DFT results

With vdW-DF-C09, we obtain for α-cesium lead iodide (remark: doubtful: it includes the strain energy of another functional's geometry) a formation enthalpy of -1.4 eV/atom. In the lab, CsPbI3 (Pnma) shows a formation enthalpy of -538.9 kJ/mol (solution calorimetry in DMSO).
With LDA, we obtain for In2NP [P-6m2] a formation enthalpy of 0.6 eV/atom.
Calculations on WPdGe [P-62m, #189] with PBEsol (remark: doubtful: it includes the strain energy of another functional's geometry) yield a formation enthalpy of 0.1 eV/atom.
With PBE, we obtain for H<sub>2</sub>PbCr<sub>2</sub>As<sub>2</sub>O<sub>10</sub> [C2/m, #12] a formation enthalpy of -1.4 eV/atom.
Calculations on ordered K<sub>0.5</sub>Li<sub>0.5</sub>S [P6<sub>3</sub>/mmc, #194] with LDA (remark: doubtful: it includes the strain energy of another functional's geometry) yield a formation enthalpy of -1.0 eV/atom.
With r2SCAN, we obtain for KAsTe<sub>2</sub> [P4/mbm, #127] a formation enthalpy of -0.3 eV/atom.
With rev-vdW-DF2, we obtain for PtPdTe<sub>4</sub> [P2/m, #10] a formation enthalpy of -0.4 eV/atom.
With r2SCAN, we obtain for In<sub>2</sub>GaSb<sub>3</sub> [P3m1, #156] a formation enthalpy of -0.2 eV/atom.
Calculations on InGaSbAs [R3m, #160] with PBE yield a formation enthalpy of -0.2 eV/atom.
Calculations on Th<sub>3</sub>Tl<sub>5</sub> [Cmcm, #63] with r²SCAN+SOC (remark: doubtful: it includes the strain energy of another functional's geometry) yield a formation enthalpy of -0.3 eV/atom.
With PBE, we obtain for BaPbTi2O6 [Fm-3m] a formation enthalpy of -2.7 eV/atom.
With PBEsol, we obtain for manganese metagermanate (MnGeO<sub>3</sub>) [R3c, #161] a formation enthalpy of -1.5 eV/atom.
With PBEsol, we obtain for Cs<sub>2</sub>PbSnCl<sub>6</sub> [P4/mmm, #123] a formation enthalpy of -1.5 eV/atom.
Calculations on TiVC<sub>2</sub> [R-3m, #166] with PBEsol (remark: doubtful: it includes the strain energy of another functional's geometry) yield a formation enthalpy of -0.7 eV/atom.
Calculations on PbSnCO [P3m1, #156] with LDA (remark: doubtful: it includes the strain energy of another functional's geometry) yield a formation enthalpy of 0.0 eV/atom.
Calculations on Fe4Co [R-3m] with BLYP (remark: doubtful: it includes the strain energy of another functional's geometry) yield a formation enthalpy of 0.0 eV/atom.
Calculations on Bi<sub>3</sub>Se<sub>2</sub>S [P-3m1, #164] with SCAN (remark: doubtful: it includes the strain energy of another functional's geometry) yield a formation enthalpy of -0.1 eV/atom.
With SCAN, we obtain for KAlZr<sub>2</sub>O<sub>6</sub> [Amm2, #38] a formation enthalpy of -3.1 eV/atom.
Calculations on Na<sub>2</sub>CdSnO<sub>4</sub> [P-6m2, #187] with r2SCAN (remark: doubtful: it includes the strain energy of another functional's geometry) yield a formation enthalpy of -1.6 eV/atom.
With MACE-MPA-0 (machine-learned potential), we obtain for AgRhPtBi [F-43m, #216] a formation enthalpy of 0.0 eV/atom.
With rSCAN, we obtain for PbSiGe<sub>2</sub> [P3m1, #156] (remark: doubtful: it includes the strain energy of another functional's geometry) a formation enthalpy of 0.3 eV/atom.
Calculations on Fe<sub>2</sub>Mn<sub>3</sub>O<sub>8</sub> [Cmce, #64] with PBE+U yield a formation enthalpy of -1.8 eV/atom.
With PBEsol, we obtain for rhodplumsite (Rh<sub>3</sub>Pb<sub>2</sub>S<sub>2</sub>) a formation enthalpy of -0.4 eV/atom.
With MACE-MPA-0+D3(BJ) (machine-learned potential), we obtain for ordered Zr<sub>0.75</sub>Ti<sub>0.25</sub>O<sub>2</sub> [I-42m, #121] a formation enthalpy of -3.5 eV/atom.